Within PBEsol, PbBiO2F in P21/m is found to have a Hill shear modulus of 17.20 GPa, a Hill-averaged Young's modulus of 46.67 GPa, a Hill-averaged Poisson ratio of 0.356, a polycrystalline longitudinal sound velocity of 3.000 km s⁻¹ and a polycrystalline shear wave velocity of 1.417 km s⁻¹.
Within PET-OMat-S (machine-learned potential), In2Pd in I4/mcm is found to have a Hill shear modulus of 15.97 GPa, a Hill-averaged Young's modulus of 44.63 GPa, an elastic stiffness c11 of 91.41 GPa, an elastic stiffness c12 of 72.15 GPa, an elastic stiffness c13 of 58.54 GPa and an elastic stiffness c33 of 93.74 GPa.
Within MACE-MPA-0 (machine-learned potential), In3AlO6 in R-3 is found to have a Hill shear modulus of 68.74 GPa, a Hill-averaged Young's modulus of 180.0 GPa, an elastic stiffness c11 of 270.5 GPa, an elastic stiffness c12 of 108.9 GPa, an elastic stiffness c13 of 110.6 GPa and an elastic stiffness c33 of 222.6 GPa.
Hg4SeTe3 in I-42m was studied in PET-OMAD-S (machine-learned potential), where its Hill shear modulus equals 11.92 GPa, its Hill-averaged Young's modulus equals 32.69 GPa, its elastic stiffness c11 equals 50.85 GPa, its elastic stiffness c12 equals 38.56 GPa, its elastic stiffness c13 equals 38.35 GPa and its elastic stiffness c33 equals 49.98 GPa.
Within PBEsol, Ba2Sb2Sr in P-3m1 is found to have a Hill shear modulus of 12.66 GPa, a Hill-averaged Young's modulus of 33.17 GPa, an elastic stiffness c11 of 48.07 GPa, an elastic stiffness c12 of 25.48 GPa and an elastic stiffness c13 of 17.63 GPa.
HfSnS2Se2 in Pm was studied in rev-vdW-DF2, where its Hill shear modulus equals 16.76 GPa, its Hill-averaged Young's modulus equals 42.90 GPa and its Hill-averaged Poisson ratio equals 0.280.
AgHg2InTe4 in I-42m was studied in PBEsol, where its Hill shear modulus equals 14.32 GPa, its Hill-averaged Young's modulus equals 38.70 GPa, its elastic stiffness c11 equals 54.56 GPa, its elastic stiffness c12 equals 37.72 GPa, its elastic stiffness c13 equals 37.77 GPa and its elastic stiffness c33 equals 54.19 GPa.
Within PBEsol, Fr2Na3Cl5 in C2/m is found to have a Hill shear modulus of 8.75 GPa, a Hill-averaged Young's modulus of 22.73 GPa, a highest Γ-point phonon frequency of the simulation cell of 196.2 1/cm, a Hill-averaged Poisson ratio of 0.299, a polycrystalline longitudinal sound velocity of 2.837 km s⁻¹ and a polycrystalline shear wave velocity of 1.519 km s⁻¹.
AuHNaPS4 in P1 was studied in SevenNet-l3i5 (machine-learned potential), where its Hill shear modulus equals 3.20 GPa, its Hill-averaged Young's modulus equals 8.20 GPa, its highest Γ-point phonon frequency of the simulation cell equals 2446 1/cm, its Hill-averaged Poisson ratio equals 0.281, its polycrystalline longitudinal sound velocity equals 1.841 km s⁻¹ and its polycrystalline shear wave velocity equals 1.016 km s⁻¹.
Within PET-MAD-S 1.6 (machine-learned potential), SnVZr in I4/mmm is found to have a Hill shear modulus of 45.92 GPa, a Hill-averaged Young's modulus of 121.9 GPa, an elastic stiffness c11 of 130.8 GPa, an elastic stiffness c12 of 110.0 GPa, an elastic stiffness c13 of 94.39 GPa and an elastic stiffness c33 of 212.3 GPa.
Within PBEsol, Cl6GeSr in Fm-3m is found to have a Hill shear modulus of 8.31 GPa, a Hill-averaged Young's modulus of 22.48 GPa, an elastic stiffness c11 of 65.08 GPa, an elastic stiffness c12 of 5.43 GPa and an elastic stiffness c44 of 2.14 GPa.
Cd2MgS3 in Immm was studied in PET-OMAD-S (machine-learned potential), where its Hill shear modulus equals 40.12 GPa, its Hill-averaged Young's modulus equals 102.9 GPa, its Hill-averaged Poisson ratio equals 0.282, its polycrystalline longitudinal sound velocity equals 5.128 km s⁻¹, its polycrystalline shear wave velocity equals 2.825 km s⁻¹ and its Debye temperature from elastic constants equals 351.2 K.
Within PBEsol, GeHfSe in P4/nmm is found to have a Hill shear modulus of 80.57 GPa, a Hill-averaged Young's modulus of 198.6 GPa, an elastic stiffness c11 of 210.6 GPa, an elastic stiffness c12 of 82.75 GPa, an elastic stiffness c13 of 78.35 GPa and an elastic stiffness c33 of 213.5 GPa.
AlAsGa2InSb3 in P1 was studied in PBEsol, where its Hill shear modulus equals 29.39 GPa, its Hill-averaged Young's modulus equals 74.48 GPa, its highest Γ-point phonon frequency of the simulation cell equals 318.9 1/cm, its E_mix (ref. In3AlSb3As and Ga3AlSb3As, both Cm) equals 4.675 meV atom⁻¹, its Hill-averaged Poisson ratio equals 0.267 and its empirical Vickers hardness estimate equals 4.438 GPa.
Within PET-OMAD-S (machine-learned potential), frankdicksonite (BaF2) (started as C2/m) is found to have a Hill shear modulus of 22.10 GPa, a Hill-averaged Young's modulus of 59.43 GPa, an elastic stiffness c11 of 91.77 GPa, an elastic stiffness c12 of 49.82 GPa, an elastic stiffness c44 of 22.88 GPa and a total energy relative to the CaF₂-type structure of 0.000 meV atom⁻¹. In the lab, it shows a shear modulus of 25.5 GPa (298 K, ultrasonic pulse superposition), a Young's modulus of 65.8 GPa, a C11 of 90 GPa (300 K), a C12 of 41 GPa (frankdicksonite, single crystal, 298 K) and a C44 of 25.68 GPa (single crystal, 298 K).
CN3NbTi3 in Pmm2 was studied in SevenNet-l3i5 (machine-learned potential), where its Hill shear modulus equals 150.8 GPa, its Hill-averaged Young's modulus equals 386.6 GPa, its Hill-averaged Poisson ratio equals 0.281, its polycrystalline longitudinal sound velocity equals 9.120 km s⁻¹, its polycrystalline shear wave velocity equals 5.031 km s⁻¹ and its Debye temperature from elastic constants equals 771.7 K.
Within PET-OMat-S (machine-learned potential), As2Ca2SSr2 in I4/mmm is found to have a Hill shear modulus of 13.11 GPa, a Hill-averaged Young's modulus of 35.47 GPa, an elastic stiffness c11 of 99.48 GPa, an elastic stiffness c12 of 4.29 GPa, an elastic stiffness c13 of 13.25 GPa and an elastic stiffness c33 of 101.5 GPa.
Mo7Ta in Im-3m was studied in MACE-MPA-0 (machine-learned potential), where its Hill shear modulus equals 108.6 GPa, its Hill-averaged Young's modulus equals 291.1 GPa, its elastic stiffness c11 equals 519.2 GPa, its elastic stiffness c12 equals 195.8 GPa, its elastic stiffness c44 equals 82.79 GPa and its Hill-averaged Poisson ratio equals 0.340.
Within PET-OMat-S (machine-learned potential), As4Sc7Zr in I-42m is found to have a Hill shear modulus of 50.80 GPa, a Hill-averaged Young's modulus of 127.5 GPa, an elastic stiffness c11 of 152.3 GPa, an elastic stiffness c12 of 39.21 GPa, an elastic stiffness c13 of 52.16 GPa and an elastic stiffness c33 of 195.0 GPa.
Within PET-MAD-S 1.6 (machine-learned potential), AsB3N2 in C222 is found to have a Hill shear modulus of 202.3 GPa, a Hill-averaged Young's modulus of 477.6 GPa, a Hill-averaged Poisson ratio of 0.180, an empirical Vickers hardness estimate of 30.54 GPa, a polycrystalline longitudinal sound velocity of 10.74 km s⁻¹ and a polycrystalline shear wave velocity of 6.704 km s⁻¹.
Within PET-MAD-S 1.6 (machine-learned potential), C3NSc5 in P63mc is found to have a Hill shear modulus of 54.10 GPa, a Hill-averaged Young's modulus of 140.7 GPa, an elastic stiffness c11 of 173.5 GPa, an elastic stiffness c12 of 100.0 GPa, an elastic stiffness c13 of 78.96 GPa and an elastic stiffness c33 of 191.7 GPa.
AgBaCuZn in R3m was studied in SevenNet-l3i5 (machine-learned potential), where its Hill shear modulus equals 13.32 GPa, its Hill-averaged Young's modulus equals 36.27 GPa, its elastic stiffness c11 equals 77.82 GPa, its elastic stiffness c12 equals 39.71 GPa, its elastic stiffness c13 equals 31.03 GPa and its elastic stiffness c33 equals 49.10 GPa.
HfSiTi in P-62m was studied in PET-OMat-S (machine-learned potential), where its Hill shear modulus equals 74.18 GPa, its Hill-averaged Young's modulus equals 188.6 GPa, its elastic stiffness c11 equals 230.9 GPa, its elastic stiffness c12 equals 85.88 GPa, its elastic stiffness c13 equals 104.6 GPa and its elastic stiffness c33 equals 188.8 GPa.
Ba3S2Te in P-3m1 was studied in PET-OMAD-S+D3(BJ) (machine-learned potential), where its Hill shear modulus equals 23.76 GPa, its Hill-averaged Young's modulus equals 60.26 GPa, its elastic stiffness c11 equals 73.24 GPa, its elastic stiffness c12 equals 24.39 GPa, its elastic stiffness c13 equals 33.38 GPa and its elastic stiffness c33 equals 61.21 GPa.
Au4MnZr in C2/m was studied in SevenNet-l3i5 (machine-learned potential), where its Hill shear modulus equals 22.42 GPa, its Hill-averaged Young's modulus equals 63.42 GPa, its Hill-averaged Poisson ratio equals 0.414, its polycrystalline longitudinal sound velocity equals 3.307 km s⁻¹, its polycrystalline shear wave velocity equals 1.264 km s⁻¹ and its Debye temperature from elastic constants equals 161.6 K.
AgPdTi4Zr6 in I4/mmm was studied in PET-MAD-S 1.6 (machine-learned potential), where its Hill shear modulus equals 30.00 GPa, its Hill-averaged Young's modulus equals 80.95 GPa, its elastic stiffness c11 equals 116.7 GPa, its elastic stiffness c12 equals 71.52 GPa, its elastic stiffness c13 equals 81.29 GPa and its elastic stiffness c33 equals 104.0 GPa.
BrCl2H3I3K3 in P1 was studied in PBEsol, where its Hill shear modulus equals 2.64 GPa, its Hill-averaged Young's modulus equals 6.95 GPa, its highest Γ-point phonon frequency of the simulation cell equals 1876 1/cm, its E_mix (ref. KHClI and KHBrI, both Pm) equals 0.085 meV atom⁻¹, its Hill-averaged Poisson ratio equals 0.317 and its polycrystalline longitudinal sound velocity equals 1.993 km s⁻¹.
NaCdP in P63/mmc was studied in PBEsol, where its Hill shear modulus equals 19.82 GPa, its Hill-averaged Young's modulus equals 50.23 GPa, its elastic stiffness c11 equals 115.9 GPa, its elastic stiffness c12 equals 61.70 GPa and its elastic stiffness c13 equals 16.08 GPa.
Within MACE-MPA-0 (machine-learned potential), CuLaSb in P63/mmc is found to have a Hill shear modulus of 36.12 GPa, a Hill-averaged Young's modulus of 92.27 GPa, a Hill-averaged Poisson ratio of 0.277, a polycrystalline longitudinal sound velocity of 4.033 km s⁻¹, a polycrystalline shear wave velocity of 2.239 km s⁻¹ and a Debye temperature from elastic constants of 254.2 K.
Within optB88-vdW, CdGaSbTe in R3m is found to have a Hill shear modulus of 18.15 GPa, a Hill-averaged Young's modulus of 46.99 GPa, an elastic stiffness c11 of 63.86 GPa, an elastic stiffness c12 of 24.29 GPa, an elastic stiffness c13 of 23.01 GPa and an elastic stiffness c33 of 75.48 GPa.
Ge2HgPb3Te6 in C2/m was studied in PBEsol, where its Hill shear modulus equals 21.91 GPa, its Hill-averaged Young's modulus equals 57.23 GPa, its Hill-averaged Poisson ratio equals 0.306, its polycrystalline longitudinal sound velocity equals 3.111 km s⁻¹, its polycrystalline shear wave velocity equals 1.646 km s⁻¹ and its Debye temperature from elastic constants equals 177.0 K.
Within PET-OMat-S (machine-learned potential), Ga3InPSb3 in R3m is found to have a Hill shear modulus of 26.80 GPa, a Hill-averaged Young's modulus of 67.51 GPa, an elastic stiffness c11 of 86.72 GPa, an elastic stiffness c12 of 30.13 GPa, an elastic stiffness c13 of 23.36 GPa and an elastic stiffness c33 of 93.49 GPa.